Calculations on orthorhombic BaHg₂SnSe₄ (I222) with PET-OMat-S (machine-learned potential) (remark: without LO-TO splitting) yield a top optical phonon of 212 cm-1.
Calculations on rock salt carborundum (under uniaxial strain of +1.2% in the [111] direction) with PBEsol yield a density of states within about 0.2 eV of the Fermi level of 0.155 states/eV per atom, a mean Fermi velocity of 5.142 10⁵ m/s, an energy relative to the unstrained cell of 2.694 meV/atom and a uniaxial stress, positive in tension of 8.077 GPa.
Calculations on Ba2VO4 (P21/c) with PBE+U yield a volume of 18.0 Å³/atom.
With PET-OMAD-S (machine-learned potential), we obtain for GeBiSb3Se7 (P3m1) (remark: doubtful: it includes the strain energy of another functional's geometry) an energy of formation of -0.28 eV/atom.
With GFN1-xTB (tight binding), we obtain for rock-salt PbSe (Fm-3m) (at 2 GPa) a volume of 25.5 Å³/atom. In the lab, PbSe (Fm-3m) at ambient pressure shows a volume of 28.45 Å³/atom (120 K, diffraction).
With r2SCAN, we obtain for hexagonal NbMo₂N₃ (P-6m2) (under biaxial strain of +1% in the (10-10) plane, other dimensions fixed) a mean distance to the nearest neighbour of 2.203 Å, a shortest distance from Nb to its first shell of neighbours of 2.231 Å and a longest distance from Nb to its first shell of neighbours of 2.239 Å.
With PBE, we obtain for zinc blende SiGe (F-43m) (remark: without LO-TO splitting) a top optical phonon of 399 cm-1. In experiments on Si0.5Ge0.5 (diamond-type random alloy, Fd-3m), the highest zone-centre phonon is 490 cm⁻¹ (film, 300 K, Raman scattering).
Calculations on NbN (Fm-3m) (at 4.5 GPa) with PET-OMAD-S (machine-learned potential) yield a volume of 10.4 Å³/atom. As measured, NbN (Fm-3m) at ambient pressure has a volume of 10.52 Å³/atom (diffraction).
With PBEsol, we obtain for rock salt titanium(III) nitride ((111) in-plane biaxial strain of +0.8%) a volume of 9.4 Å³/atom. As measured, unstrained TiN (Fm-3m) has a volume of 9.51 Å³/atom (diffraction).
Calculations on orthorhombic Ba₂YTaF₁₂ (C222) with LDA (remark: doubtful) yield a hole mass (harmonic mean over directions) of 4.913 m_e.
With MACE-MPA-0 (machine-learned potential), we obtain for monoclinic ZrTi₇N₈ (P2/m) a lowest optical phonon at the zone centre (negative if imaginary) of 130.6 cm⁻¹.
With PBE, we obtain for hexagonal chromium disilicide (P6₄22) a lowest optical phonon at the zone centre (negative if imaginary) of 203.3 cm⁻¹.
Calculations on a sheet of PbFI (-0.75% biaxial strain in its plane) with HSE06 yield a calculated band gap of 3.24 eV.
With PBEsol, we obtain for Fe3Ni (Fm-3m) (at 12 GPa) a mean Fermi velocity of 1.845 10⁵ m/s, a spin polarisation near the Fermi level of -56.02 % and a largest spin moment on one atom of 2.549 μB.
Calculations on rhombohedral InSc₂AlS₆ (R3) with PBEsol yield a hole mass (harmonic mean over directions) of 1.123 m_e.
Calculations on orthorhombic CsCaI₂Br (Pmmm) ((001) in-plane biaxial strain of -2%) with PET-OMat-S (machine-learned potential) yield an energy relative to the unstrained cell of 3.892 meV/atom and a mean in-plane stress, positive in tension of -0.731 GPa.